DFT results

- cobalt vanadium silicide Co3V2Si4 (P-3m1), neutral cobalt-site vacancy (next to 8 Si), calculated in a cell of 36 atoms: GGA-PBEsol density of states N(E) averaged over approximately E_F ± 0.4 eV 0.526 states/eV per atom
- rocksalt TiN: DFT-LDA density of states N(E) averaged over approximately E_F ± 0.4 eV 0.412 states/eV per atom
- lanthanum aluminum iodide La2Al2I (P63/mmc), neutral iodine-site vacancy, 40 atoms per supercell, pure elements as reference: PET-MAD-S 1.6 (machine-learned potential) formation enthalpy 4.11 eV
- PtSn4 (Ccce), (110) surface, 5.6 Å film: r²SCAN+rVV10 workfunction 4.52 eV; vs experiment: PtSn4 (orthorhombic PtSn4, Ccce): work function 4.7 eV (film, (010) face, photoemission secondary electron cut-off)
- ordered Sn0.25Ge0.375Si0.375 (Cm): SevenNet-l3i5 (machine-learned potential) formation energy 0.09 eV atom⁻¹
- GeSe, sulfur on the selenium site in a sheet, sublattice concentration 1/18: HSE theoretical widest DOS gap near the Fermi level E_F 1.680 eV, theoretical E_gap (HOMO-LUMO) 1.680 eV
- Zn2HgCdSe2S2 (Pm): MACE-MPA-0+D3(BJ) (machine-learned potential) arithmetic mean of the Voigt and Reuss shear moduli 18.13 GPa, E_VRH 49.31 GPa, highest zone-center phonon frequency of the computed cell 294.6 cm⁻¹, alloy formation enthalpy from the Pm parent compounds CdHgZn2S4 and CdHgZn2Se4 5.309 meV per atom
- HfTaC2 (R-3m), neutral Ta vacancy, 28-atom cell: DFT-LDA density of states N(E) averaged over approximately E_F ± 0.4 eV 0.241 states/eV per atom
- Ga2NP (Pmn21): DFT-LDA volume 15.0 Å^3/atom
- Cs2PdBr4 (P4/mmm), Se substituting for Br, 1 in 16: HSE06@PBE (remark: doubtful) theoretical widest DOS gap near the Fermi level E_F 1.385 eV
- ordered GaTe0.5Se0.5 (R3m), nanosheet, thickness 1 layer: PBE+D3(BJ) electron effective mass 0.15 m_0
- fluorite-type CoSi2 (Fm-3m): PET-OMat-S (machine-learned potential) volume 12.8 Å^3/atom; vs experiment: volume 12.87 Å³/atom (diffraction)
- Fe (Fm-3m): r²SCAN+rVV10 (remark: doubtful) density of states N(E) averaged over approximately E_F ± 0.2 eV 1.572 states/eV per atom, mean magnitude of the group velocity on the Fermi surface 3.830 10⁵ m/s
- lithium strontium hafnium germanide Li2SrHfGe2 (P-62m), neutral germanium-on-lithium antisite, 36 atoms per supercell, pure elements as reference: GGA-PBE (remark: doubtful) formation enthalpy 0.63 eV
- ordered Sn0.25Ge0.625Si0.125 (P3m1), indium on the tin site (next to 1 Ge and 3 Si), dopant: In, 12.5%: r²SCAN lattice parameter a 4.138 Å, cell parameter along the c axis 13.70 Å, mean dopant–neighbour distance over the 4 closest atoms 2.568 Å, per-atom volume change ΔV/V_0 -0.144 %
- RhCo intermetallic (P-6m2): SevenNet-l3i5 (machine-learned potential) volume 12.6 Å^3/atom